rhombohedral AlIn<sub>4</sub>N<sub>4</sub>Sb in R3m by HSE06 hybrid DFT → theoretical band gap 0.0 eV
Li7O2Cl3 in I4/mmm by DFT (PBEsol) → theoretical band gap 4.9 eV
cubic Al<sub>4</sub>TaY in F-43m, lattice fixed to that of ScTaAl<sub>4</sub> by SCAN → theoretical band gap 0.0 eV
LiNbO3-type MgSiO<sub>3</sub>, external pressure of 6 GPa by HSE06 hybrid DFT → theoretical band gap 7.9 eV [lab value: MgSiO3 (enstatite, Pbca) at ambient pressure: band gap = 8.8 eV (300 K, normal-incidence specular reflectance)]
β-TiAl<sub>2</sub>O<sub>5</sub> in Cmcm, +2% strain along [001], no Poisson relaxation by DFT-LDA → theoretical band gap 3.0 eV
L21 AlCu<sub>2</sub>Ti, (110) in-plane biaxial strain of -1% by DFT (PBEsol) → theoretical band gap 0.0 eV
rhombohedral GeSi<sub>3</sub> in R3m by r2SCAN meta-GGA → theoretical band gap 0.7 eV
CdZn2In2O6 in R3m, at 10 GPa by N12 → theoretical band gap 0.9 eV
CuAu-I-type PtMn by HSE06 hybrid DFT → theoretical band gap 0.0 eV [lab value: band gap = 0 eV (metallic, no gap)]
monoclinic HgCdSr<sub>4</sub>As<sub>4</sub> in Cm, (001) in-plane biaxial strain of -1% by HSE06 hybrid DFT → theoretical band gap 0.9 eV
NiAs-type MgSe in P63/mmc by PBE0 → theoretical band gap 4.1 eV [lab value: MgSe (zinc blende, F-43m): band gap = 4.05 eV (300 K)]
tetragonal Al<sub>3</sub>AgTi<sub>4</sub> in I4/mmm, lattice fixed to that of Sc<sub>4</sub>AgAl<sub>3</sub> by HSE06 hybrid DFT → theoretical band gap 0.0 eV